DFT results

formula	symmetry	system	observed	method	remark	result
Ta3W4Mo2	P-3m1	-	-	MACE-MPA-0 (machine-learned potential)	-	volume 16.6 Å³/atom
CdMg₂Sc	I4/mmm	-	-	r2SCAN	-	volume 21.8 Å³/atom
CdSb₂Si	-	thin (110)-oriented layer, ca. 9 Å thick, in the ordered crystal's own setting, outermost Sb sites occupied by Bi	-	PBEsol	-	electron affinity χ 4.25 eV
GeO₄Ti	I-4m2	(100) surface, 5.6 Å thick film	-	HSE06	-	valence band maximum below the vacuum level 7.85 eV
BiTeO4	P1	Se substituting for Te (3-fold site), 1 in 8	-	PBEsol	-	calculated maximum bandgap in the neighbourhood of the Fermi energy 2.325 eV; calculated energy of the lowest unoccupied state relative to the highest occupied state 2.325 eV
S₂SeY₃	P-3m1	neutral N interstitial defect (Nᵢ), cell size N_atoms = 24	-	HSE06	-	N(E) within ~0.4 eV of EF 0.341 states/eV per atom
ordered GeS₀.₅Te₀.₅	P2₁/m	(110) surface, 13.1 Å thick film	-	PBEsol	-	electron affinity χ 4.26 eV
RuPdGa2	P4/mmm	(110) surface, 6.5 Å film	-	PBEsol	-	surface energy per unit area 1.53 J m⁻²
RbSb	P2₁/c	-	RbSb (P212121): formation enthalpy -100 kJ/mol (298.15 K, National Bureau of Standards selected value)	optPBE-vdW	doubtful: it includes the strain energy of another functional's geometry	ΔHf -0.49 eV atom⁻¹
Ba2V3O9	P21	Hf substituting for V (site 3 of 3), 1 in 6	-	r2SCAN+rVV10	doubtful: differences from other cells or methods may come from unequal k-meshes, smearings or other settings	maximum local spin moment 0.830 Bohr magnetons
GeInLa₂	Amm2	(010) surface, 13.9 Å thick film	-	PBEsol	-	surface energy per unit area 1.10 J m⁻²
AuF₂	Cmce	2D slab, 1-layer	-	LDA	-	N(E) within ~0.2 eV of EF 0.628 states/eV per atom